{"formula": "NaCa3Ta4N8", "sg": "R-3m", "case": "uniaxial strain ε = +0.75% along [11-20]", "xc": "DFT (r2SCAN)", "D(E) averaged from about 0.4 eV below to about 0.4 eV above E_F [states/eV per atom]": 0.295, "energy difference ΔE with respect to the unstrained lattice [meV per atom]": 0.769, "longitudinal stress in uniaxial tension (+) or compression (−) [GPa]": 2.900}
{"formula": "Mn2GeCl6", "sg": "C2/m", "xc": "PBEsol+SOC", "largest on-site spin moment [μB]": 4.432, "max. abs. orbital moment on a single atom [μB]": 0.003}
{"formula": "Fe2OTeCl2", "sg": "Pmmn", "case": "at p = 1 GPa", "xc": "hybrid DFT (HSE06)", "largest on-site spin moment [μB]": 3.821}
{"formula": "FeIr4", "sg": "C2/m", "case": "ε_biax = -2% in the (001) plane", "xc": "DFT-PBEsol", "calculated E_gap [eV]": 0.00}
{"formula": "NiAl3", "sg": "Pmmm", "case": "-1.6% biaxial strain in the (010) plane", "xc": "DFT-PBEsol", "D(E) averaged from about 0.2 eV below to about 0.2 eV above E_F [states/eV per atom]": 0.403, "⟨v_F⟩ [10⁵ m/s]": 7.321, "energy difference ΔE with respect to the unstrained lattice [meV per atom]": 4.538, "average in-plane normal stress (+ tensile, − compressive) [GPa]": -3.604}
{"formula": "C28H24N2O4Se4", "sg": "P-1", "xc": "AK13", "calculated E_g^dir [eV]": 1.434}
{"formula": "WCr2PtC", "sg": "P4/mmm", "xc": "PBEsol+SOC", "D(E) averaged from about 0.4 eV below to about 0.4 eV above E_F [states/eV per atom]": 0.920, "largest on-site spin moment [μB]": 1.235, "max. abs. orbital moment on a single atom [μB]": 0.007}
{"formula": "Pt2NiCu2Al5", "sg": "Cm", "xc": "DFT (r2SCAN)", "average first-shell bond length around the Pt site [angstrom]": 2.674}
{"formula": "Pb3Ge5Se2Te6", "sg": "Cm", "xc": "DFT-PBEsol", "mean distance between the lead site and the 6 closest atoms [angstrom]": 3.169}
{"formula": "MgGa2", "sg": "I4/mmm", "xc": "DFT-PBEsol", "remark": "doubtful", "⟨v_F⟩ [10⁵ m/s]": 10.95}
{"formula": "C12H4I4O2S4", "sg": "P-1", "case": "at p = 4.5 GPa", "measured": "C12H4I4O2S4 (P-1) at ambient pressure: volume = 17.76 Å³/atom (300 K, diffraction)", "xc": "optPBE-vdW", "volume [Å³/atom]": 14.5}
{"formula": "Rh2Cu7", "sg": "P-31m", "xc": "DFT (r2SCAN)", "C33 [GPa]": 321.7, "C44 [GPa]": 56.50, "Hill-averaged Poisson ratio": 0.329, "aggregate compressional wave velocity V_P [km/s]": 5.343, "aggregate shear-wave velocity V_S [km/s]": 2.697, "θ_D from elastic constants [K]": 392.5}
{"formula": "L11 PtCu", "sg": "R-3m", "case": "ε_biax = -0.8% in the (10-10) plane", "xc": "EAM (force field)", "energy difference ΔE with respect to the unstrained lattice [meV per atom]": 1.145, "average in-plane normal stress (+ tensile, − compressive) [GPa]": -1.798}
{"formula": "SrRuTeO6", "sg": "P312", "xc": "DFT (LDA)", "calculated E_gap [eV]": 0.00}
{"formula": "VSn2PtS8", "sg": "P-3m1", "case": "AFM, alternating (10-10) planes", "xc": "r2SCAN+rVV10", "magnetic moment [Bohr magnetons per atom]": 0.00}
{"formula": "Ta2Ag9Ni", "sg": "I4/mmm", "case": "I4/mmm order with 56% unlike pairs", "xc": "DFT-PBEsol", "D(E) averaged from about 0.4 eV below to about 0.4 eV above E_F [states/eV per atom]": 0.578, "relative energy E_rel (reference: P4/mmm ordering) [meV per atom]": -169.9}
{"formula": "BaLuAuS2Te", "sg": "Cmcm", "xc": "WC", "remark": "doubtful: it includes the strain energy of another functional's geometry", "formation enthalpy [eV atom⁻¹]": -1.46}
{"formula": "LaRuSn", "sg": "P4/nmm", "xc": "r2SCAN+rVV10", "formation enthalpy [eV atom⁻¹]": -0.60}
{"formula": "Fe2Pd3Ni", "sg": "C2/m", "xc": "EAM (force field)", "remark": "without LO-TO splitting", "highest optical phonon frequency at Γ [cm⁻¹]": 248}
{"formula": "CO2", "sg": "P4_2/mnm", "measured": "CO2 (Pa-3): bulk modulus = 6.35 GPa (150 K, adiabatic)", "xc": "HSE06+D3", "bulk modulus [GPa]": 6}
{"formula": "CdMnO3", "sg": "I4/mcm", "xc": "WC", "remark": "not the ground state", "magnetic moment [Bohr magnetons per atom]": 0.60}
{"formula": "ZrTiSnS6", "sg": "P3m1", "xc": "r2SCAN0", "calculated E_g^dir [eV]": 2.304}
{"formula": "Mg3P2O8", "sg": "Cmce", "xc": "SG4", "calculated E_gap [eV]": 5.04}
{"formula": "ordered Ge0.5Sn0.5Te", "sg": "P4/mmm", "xc": "DFT (r2SCAN)", "bulk modulus [GPa]": 48}